Simulation summary

ordered Si0.25Ge0.75 (R3m, #160), +1.5% biaxial strain in the (0001) plane by r2SCAN → wavenumber of the lowest-lying optical phonon at the Brillouin zone centre (negative if imaginary) 58.85 cm⁻¹
CaScZn4 (Pmmm), +1% biaxial strain in the (001) plane by PBEsol → volume 18.5 Å^3/atom
Hf3Sn (P63/mmc, #194) by HSE06 → volume 21.6 Å^3/atom
PdSe2 (P21/c, #14), at 3 GPa by vdW-DF3-opt2 (remark: without LO-TO splitting) → highest phonon wavenumber at q = 0 (without LO–TO splitting) 225 cm⁻¹ [experiment: PdSe2 (orthorhombic puckered pentagonal layered, Pbca) at ambient pressure: highest zone-centre phonon = 271.5 cm⁻¹ (300 K, Raman)]
ordered PtSe1.5Te0.5 (P3m1, #156), at 1 GPa by r²SCAN+D3(BJ) → lattice parameter a 3.819 Å, c 10.04 Å, crystallographic density D_x 9.887 g cm⁻³, mean nearest-neighbour (NN) spacing 2.555 Å, shortest Se–X distance (X in the first shell) 2.530 Å, longest Se–neighbour distance in the first coordination sphere 2.557 Å
TaNb2Au3 (P4/mmm, #123) by PBEsol → in-plane ρ_0 × λ (⊥ c) 5.471 10⁻¹⁶ Ω m², ρλ along the c-axis 16.68 10⁻¹⁶ Ω m², ν (Hill average) 0.336, speed of sound (longitudinal, polycrystalline) 4.440 km s⁻¹, aggregate shear-wave velocity V_S 2.205 km s⁻¹, θ_D from elastic constants 286.8 K
Hg3ZnSTe3 (R3m, #160), +1.2% biaxial strain in the (11-20) plane by r2SCAN (remark: without LO-TO splitting) → highest phonon wavenumber at q = 0 (without LO–TO splitting) 262 cm⁻¹
Au4SbPBi2 (I-4, #82) by PBEsol → density of states within about 0.2 eV of the Fermi energy 0.455 states/eV per atom
Zr3Ge (Pm-3m, #221), on the lattice of Ti3Ge by r2SCAN → mean nearest-neighbour (NN) spacing 2.826 Å, ⟨d⟩ from the Zr site to its 12 NNs 2.826 Å
MgMoRh2 (Cmmm) by r²SCAN+rVV10 → density of states within about 0.4 eV of the Fermi energy 0.621 states/eV per atom
BaCuGe3 (I4mm, #107) by optPBE-vdW → density of states within about 0.2 eV of the Fermi energy 0.261 states/eV per atom
YAl3O6 (R3), +2.25% uniaxial strain along [0001], other dimensions held by r2SCAN → mean nearest-neighbour (NN) spacing 1.911 Å, shortest Al–X distance (X in the first shell) 1.858 Å, longest Al–neighbour distance in the first coordination sphere 2.009 Å